Computed values

Calculations on Ni3O4 (Cmmm) with HSE06 yield a theoretical Eg^dir of 2.43 eV and a calculated density of 5.76 g/cm^3. With r²SCAN, we obtain for CsScP2O7 (P312) a theoretical Eg^dir of 5.15 eV. Calculations on bismuth tungstate (Aea2) with r2SCAN+U yield a theoretical Eg^dir of 2.63 eV. Calculations on RbCdICl2 (P4/mbm) with HSE06 yield a theoretical Eg^dir of 2.88 eV. With HSE06, we obtain for sodium tetrafluoroberyllate (Fddd) a theoretical Eg^dir of 9.14 eV. With GGA-PBE, we obtain for LiLaPtSn (F-43m) a theoretical Eg^dir of 0.99 eV. With HSE06, we obtain for fluorite cadmium fluoride (Fm-3m) a theoretical Eg^dir of 5.75 eV and a calculated density of 6.28 g/cm^3. Experimentally, it has a smallest direct gap of 8.7 eV and a density of 6.34 g/cm³ (single crystal). Calculations on MgMnO(PO4) (C2/c) with r²SCAN yield a theoretical Eg^dir of 0.83 eV. Calculations on sodium magnesium phosphate (P21/c) with r²SCAN yield a theoretical Eg^dir of 5.46 eV. With HSE06, we obtain for LiAgF4 (C2/m) a theoretical Eg^dir of 3.56 eV and a calculated density of 4.17 g/cm^3. Calculations on ordered Li3Sb0.4As0.6 (C2/m) with r2SCANh yield a theoretical Eg^dir of 2.01 eV, a theoretical Eg^SOC of 1.59 eV, a calculated density of 3.06 g/cm^3 and a formation energy with respect to competing phases of 29 meV per atom. With HSE06, we obtain for cesium auride oxide (P63/mmc) a theoretical Eg^dir of 2.46 eV. With HSE06, we obtain for Ruddlesden–Popper Li2SrTa2O7 (I4/mmm) a theoretical Eg^dir of 4.15 eV. Experiment gives Li2SrTa2O7 (Cmcm) an optical gap of 3.9 eV (roughly, at an unstated temperature, by diffuse reflectance, on a powder). With HSE06, we obtain for Pb2SiO3Cl2 (I4/m) a theoretical Eg^dir of 4.31 eV and a theoretical Eg^SOC of 3.80 eV. With r2SCAN+rVV10, we obtain for MoTcBr7 (Cm) a theoretical Eg^dir of 0.70 eV. With r2SCAN+U, we obtain for Lu3Ga3Cr2O12 (Ia-3d) a theoretical Eg^dir of 3.58 eV. Calculations on SrMgTiO4 (I-4) with r2SCANh yield a theoretical Eg^dir of 6.19 eV, a calculated density of 3.54 g/cm^3 and a formation energy with respect to competing phases of 203 meV per atom. Calculations on cobalt manganite (P2/m) with r2SCAN+rVV10 yield a theoretical Eg^dir of 0.70 eV. Calculations on Cs2ScCrF6 (Fm-3m) with r2SCAN+U yield a theoretical Eg^dir of 1.17 eV. Calculations on γ-sodium aluminate with r²SCAN yield a theoretical Eg^dir of 4.42 eV. With r2SCAN+rVV10, we obtain for LiMnO4·3H2O (P63mc) a theoretical Eg^dir of 2.41 eV. With HSE06, we obtain for Li2MgAl2Te5 (C2221) a theoretical Eg^dir of 3.27 eV. Calculations on Na3Ag2Br5 (I4/mmm) with HSEsol yield a theoretical Eg^dir of 3.94 eV, a calculated density of 4.63 g/cm^3 and a formation energy with respect to competing phases of 5 meV per atom. With r2SCAN+U+rVV10, we obtain for Tb2MnSbO7 (Imma) (remark: 4f levels left out) a theoretical Eg^dir of 0.76 eV.